Simulation summary

tetragonal TiPbSr2O6 (P4/mmm) by PBEsol => formation energy per atom -2.45 eV per atom
ReO3-type aluminium fluoride, +3% [001] uniaxial strain by GW (G₀W₀@LDA) => theoretical lowest direct band-gap energy E_dir 12.96 eV [measured: unstrained AlF3 (R-3c): band gap = 11.0 eV (approximate value)]
trigonal Sc2YLaO6 (P-3m1), ε_biax = +1% in the (10-10) plane by PBE => V/N 14.7 Å³/atom
tetragonal BiAgLi2 (P4/mmm), 67% unlike-species pairs, P4/mmm ordering by LDA => crystal density 7.683 g cm⁻³, mean NN distance 2.927 Å
trigonal GaIn5As6 (P31m) by PET-OMAD-S (machine-learned potential) => formation energy per atom -0.21 eV per atom
rock-salt MgS (Fm-3m), -2% biaxial strain in the (001) plane by GLLB-SC => effective mass of electrons 0.39 m₀
hexagonal SnTa3S6 (P6_3/mcm) by MACE-MPA-0 (machine-learned potential) => V/N 21.6 Å³/atom
trigonal PbCa2F6 (P-3m1) by PBEsol => reciprocal of the direction-averaged inverse hole effective mass 4.878 m₀
trigonal Fe3SSe2 (P-3m1) by PBE => crystal density 6.619 g cm⁻³, mean NN distance 2.419 Å, lattice parameter a 3.601 Å, lattice parameter c 15.97 Å
trigonal Ga2NAs (P3m1) by PBEsol => elastic tensor component C44 43.23 GPa
Ge3Sn (P3m1) by PBEsol => V/N 27.0 Å³/atom
KAlTe2 (I4/mcm), -2% biaxial strain in the (001) plane by PBEsol (remark: without LO-TO splitting) => highest-frequency Γ mode without LO–TO splitting 336 1/cm
MoWSe4, freestanding sheet, under an in-plane biaxial strain of +2% by PBE+SOC => IP 5.18 eV
orthorhombic Ti3CN2 (Fmmm) by rSCAN => mean density of states in a window of roughly ±0.4 eV centred on EF 0.333 states/eV per atom
Ti3Pt3GeSi2 (P-62m) by r2SCAN+rVV10 => V/N 15.1 Å³/atom
YP (Fm-3m) by PBEsol => lattice parameter a 5.603 Å, crystal density 4.527 g cm⁻³, mean NN distance 2.801 Å [measured: a = 5.652 Å (diffraction), density = 4.32 g/cm³ (X-ray)]
FeCoB2 (I-4m2) by PBE => V/N 7.9 Å³/atom
rhombohedral TiHfC2 (R-3m) by PBE => mean density of states in a window of roughly ±0.2 eV centred on EF 0.150 states/eV per atom, mean Fermi velocity ⟨vF⟩ 5.821 10⁵ m/s
hexagonal ReMoTe4 (P-6m2), P = 4 GPa by rev-vdW-DF2 => mean density of states in a window of roughly ±0.2 eV centred on EF 0.647 states/eV per atom
orthorhombic iron antimonate (FeSbO4) (F222) by r2SCAN+rVV10 => magnetization M 0.00 Bohr magnetons per atom
MgZnSiGeO6 (R3), -1.5% biaxial strain in the (0001) plane by HSE06 => theoretical lowest direct band-gap energy E_dir 5.540 eV
tetragonal Ge3SnS2Te2 (P4/mmm), P = 1.5 GPa by r2SCAN => relative volume variation -2.428 %
tetragonal TiSmO2S (P4/mmm) by PBE => V/N 15.2 Å³/atom
molybdenum disulphide (MoS2), freestanding sheet, under an in-plane biaxial strain of +0.5% by PBE => E_strained − E_unstrained 0.669 meV per atom, mean normal membrane stress (tension positive) 0.809 N/m
orthorhombic SnMo3S8 (Imm2), ε_biax = +1.5% in the (010) plane by LDA => mean density of states in a window of roughly ±0.4 eV centred on EF 0.229 states/eV per atom
cubic Hf2TiKO6 (Fm-3m) by r2SCAN (remark: doubtful: it includes the strain energy of another functional's geometry) => formation energy per atom -2.82 eV per atom
TiCdCl6, freestanding sheet by HSE06 => theoretical VBM–CBM gap 3.36 eV
W2MoSi6 (C2/m), -0.5% biaxial strain in the (001) plane by MACE-MPA-0 (machine-learned potential) => E_strained − E_unstrained 1.293 meV per atom, mean biaxial stress (tension positive) -3.074 GPa
orthorhombic Ni9PdFeMn (Amm2) by PBEsol => magnetization M 0.96 Bohr magnetons per atom
rhombohedral In2PCl (R3m) by PBE+D3(BJ) => formation energy per atom -0.27 eV per atom
cubic BaTiO3 (Pm-3m) by revTPSS => V/N 13.0 Å³/atom [measured: volume = 12.86 Å³/atom (diffraction)]
orthorhombic ZnCd2MgO4 (Amm2), ε_biax = -2.4% in the (001) plane by PBEsol => longest O bond length in the first coordination shell 2.190 Å, εzz (z normal to the (001) plane) 3.564 %